First-principles data

At the r2SCAN+rVV10 level, PbSi3Te4 in Pm-3m, #221 shows an elastic shear modulus of 41 GPa and a Young's modulus of 97 GPa.

At the DFT-r2SCAN level, SmCuIn in P-62m, #189 shows a bulk modulus B0 of 79 GPa.

According to r2SCAN+rVV10, RbCd2Cl5 in Cmcm, #63 has a volume of 26.4 Å³/atom.

At the the study of doping limits (r2SCAN, against HSE06's band edges) level, Ba2BeN2 in I4/mmm shows an E_pin(p-type) − E_VBM of 0.43 eV, an EC − EF at the n-type doping limit of -0.24 eV and a larger of the n-type and p-type doping limits of 0.43 eV.

At the r2SCAN+rVV10 level, Li2HfSe2S in Immm, #71 shows a volume of 19.1 Å³/atom.

According to an optimally tuned hybrid with spin-orbit coupling, RbBiO2 in C2/c, #15 has a calculated band gap Eg of 3.66 eV.

According to RPBE, a (01-11)-oriented anti-CdI2-type Ag2F surface (remark: on (01−11), nearest to Ag) has a RPBE energy barrier for dissociative chemisorption of O2(g) of 2.03 eV, a RPBE energy of the O2 dissociation transition state relative to the gas-phase molecule and clean surface of 2.03 eV and a RPBE dissociative adsorption energy of O2 (adjacent fragments) of 1.18 eV.

At the RPBE level, a (0 1 0)-oriented HfPd5 surface in Cmmm, #65 shows a hydrogen adsorption energy calculated with the RPBE functional of -0.37 eV, a RPBE adsorption energy of OH of 0.70 eV and a relative adsorption energy Ead(H) − Ead(OH) at the RPBE level of -1.07 eV.

According to r2SCAN, from the elastic constants, pseudowollastonite-type BaGeO3 in C2/c, #15 has a vL (polycrystal) of 4.69 km s⁻¹, a shear-wave speed in the polycrystal of 2.53 km s⁻¹ and a Debye temperature θD calculated from elastic constants of 317 K.

According to DFT-r2SCAN, Tc3Fe9Co in P1 has a volume of 12.4 Å³/atom.

According to r2SCAN+rVV10, Bi3InS6 in P21/m, #11 (ISPIN = 1) has an E_form of -0.52 eV atom⁻¹.

At the DFT-HSE06 level, Na2Sn2Se3 in P21/c, #14 shows a calculated direct band gap of 1.94 eV and a calculated electronic band gap Eg with SOC included of 1.55 eV.

At the DFT-HSE06 level, BaMg2Sb2 in P-3m1, #164 shows a calculated direct band gap of 2.15 eV and a calculated electronic band gap Eg with SOC included of 1.13 eV.

According to DFT-r2SCAN, NpTaO4 in C2/c, #15 has a theoretical density of 10.01 g/cc, an E_compound − E_competing phases of 6 meV/atom and a cohesive energy (E_coh) of 7.31 eV atom⁻¹.

At the r2SCAN+rVV10 level, neutral Va_Ga in GaZr4Se8 in R-3m, #166 (Ga-rich chemical potentials) shows a formation energy E_f of -0.34 eV.

According to a search for surface states (r2SCAN), Ag3PbP7 in P21/m (remark: may differ on a face or cut of like energy; a narrow gap among heavy atoms, without spin-orbit coupling) has a calculated Eg(surface, semilocal) of 0.15 eV.

According to the study of doping limits (r2SCAN+rVV10, against HSE06's band edges), ZnPSeS2 in C2/m, #12 has an EC − EF at the n-type doping limit of 1.46 eV.

According to RPBE, a (0001)-oriented SrCuBi surface in P63/mmc, #194 (remark: on (0001), next to Cu and Sr) has a RPBE energy barrier for O2 dissociation from the molecularly adsorbed state of 0.52 eV and a RPBE energy of the O2 dissociation transition state relative to the gas-phase molecule and clean surface of -3.106 eV.

According to DFT-r2SCAN, Ca3Au in Pnma, #62 has an E_form of -0.50 eV atom⁻¹.

At the DFT-HSE06 level, chalcopyrite AgAlSe2 in I-42d shows a calculated direct band gap of 2.31 eV. Experimentally, it has a band gap of 2.7 eV (powder, diffuse reflectance).

According to r2SCAN+rVV10, a (1 0 0)-oriented Cu2CdSnSe2S2 surface in C2, #5 has a surface energy σ of 0.44 J m-2.

According to DFT-r2SCAN, Ta2Rh5Ga in Pbam, #55 has a magnetic moment of 0.00 μ_B/atom.

At the DFT-r2SCAN level, a (1 3 1)-oriented Mg3RhIn surface in Cmcm, #63 shows a surface energy σ of 1.07 J m-2.

At the DFT-r2SCAN level, neutral Va_Si in V2SiC in P63/mmc, #194 shows a total magnetic moment change ΔM upon vacancy formation of 0.00 Bohr magnetons.